compound; space group; case; theory; mean atomic volume [Å3/atom]; observed
copper cobalt oxide (CuCo3O4); No. 166; -; r2SCAN+U; 11.0; -
zinc beryllium nitride (ZnBe2N2); No. 166; -; r2SCAN meta-GGA; 8.9; -
CuAl; P-3m1; no spin; r2SCAN+rVV10; 14.1; CuAl (C2/m): volume = 14.03 Å³/atom (diffraction)
PtAs2; R-3m; -; r2SCAN+rVV10; 20.4; PtAs2 (Pa-3): volume = 17.71 Å³/atom (diffraction)